Calculations on WMoIr2Ru4 (space group Amm2) with r²SCAN yield an enthalpy of formation of -0.22 eV per atom.
With HSE, we obtain for Sr2Cu2MgO2Se2 (space group I4/mmm) (at 16 GPa) a volume of 14.5 Å3/atom.
With rev-vdW-DF2, we obtain for Ge₂S₃ (space group No. 148) an enthalpy of formation of -0.25 eV per atom.
Calculations on Na4HF3 (space group Pm-3m) with HSE yield a calculated density of 2.440 g/cm^3, a mean nearest-neighbour distance of 2.337 Å, a lattice parameter a of 4.673 Å and a ⟨d⟩ from the Na site to its 6 NNs of 2.337 Å.
Calculations on MgSb₄O₈ (space group No. 2) with r2SCANh yield a computed direct gap E_g,dir of 2.977 eV and a median optical transition energy E_med of 6.677 eV.
Calculations on Nb₃Hf₃GeSi₂ (space group No. 189) with LAK (remark: doubtful: it includes the strain energy of another functional's geometry) yield an enthalpy of formation of -0.52 eV per atom.
Calculations on PdSnSe4 (space group C2/m) (started as C2/m) with r2SCAN+rVV10 (remark: doubtful: the gap is so narrow that the bands may be crossed or inverted) yield a computed energy gap of 0.12 eV.
With WC, we obtain for tetragonal SnTiO3 (space group P4mm) (remark: doubtful) an average electron effective mass of 1.00 m_0.
Calculations on MgHfBi (space group No. 129) with LAK yield a volume of 25.0 Å3/atom.
Calculations on Na₂AgAuTe₂ (space group No. 38) with GGA-PBEsol yield an electronic DOS in a window of about ±0.4 eV centered on the Fermi energy of 0.044 states/eV per atom and a ΔE relative to the P6̄m2 configuration of 3.398 meV per atom.
Calculations on RuPd₃Pt₂Si₃ (space group No. 38) with r²SCAN yield a calculated density of 11.53 g/cm^3, a mean nearest-neighbour distance of 2.409 Å, a lattice parameter a of 3.706 Å, a lattice constant b of 11.14 Å, a lattice parameter c of 6.241 Å and a ⟨d⟩ from the Pt site to its 12 NNs of 2.750 Å.
With PET-OMAD-S (machine-learned potential), we obtain for Zr₆SiSb₂ (space group No. 189) a volume of 21.1 Å3/atom.
With HSE, we obtain for ZrSiO₄ (space group No. 141) (+1% (110) biaxial strain) a volume of 11.0 Å3/atom. Experimentally, unstrained ZrSiO4 (I41/amd) has a volume of 10.99 Å³/atom (diffraction).
Calculations on Zr₅MoCu₂ (space group No. 139) with MACE-MPA-0 (machine-learned potential) yield a modulus of rigidity (Hill average) of 28.72 GPa, a Young's modulus (Voigt–Reuss–Hill average) of 78.61 GPa, a C11 of 162.3 GPa, a C12 of 84.25 GPa, a C13 of 80.94 GPa and a C33 of 105.9 GPa.
Calculations on SbAl₂B₂As₅ (space group No. 160) with GGA-PBEsol yield an electronic DOS in a window of about ±0.2 eV centered on the Fermi energy of 0.409 states/eV per atom.
Calculations on BaSbAs (space group No. 11) (+1% [001] uniaxial strain) with MACE-MPA-0 (machine-learned potential) yield a volume of 33.4 Å3/atom.